Li3Au (Fm-3m): calculated and measured properties

Lattice constant a
- calculated, DFT-PBE: 6.319 Å
- calculated, DFT (r2SCAN): 6.256 Å
- calculated, DFT-PBEsol: 6.219 Å
- calculated, DFT (LDA): 6.101 Å
- measured: 6.302 Å (Fe3Al type (D0_3))

Volume
- calculated, r²SCAN+rVV10: 15.1 Å³/atom
- calculated, rMS-RPBEl: 15.82 Å³/atom
- calculated, WC: 15.03 Å³/atom
- calculated, revTPSS: 15.29 Å³/atom
- calculated, r²SCAN+SOC: 15.17 Å³/atom
- calculated, DFT-PBE: 15.61 Å³/atom
- calculated, DFT (LDA): 14.19 Å³/atom
- calculated, DFT-PBEsol: 15.03 Å³/atom
- calculated, RPBE: 16.09 Å³/atom
- calculated, SCAN: 14.82 Å³/atom
- calculated, DFT (r2SCAN): 15.31 Å³/atom
- calculated, MACE-MPA-0 (machine-learned potential): 15.64 Å³/atom
- calculated, PET-OMAD-S (machine-learned potential): 14.99 Å³/atom
- calculated, MS2: 15.21 Å³/atom
- measured: 15.64 Å³/atom (diffraction)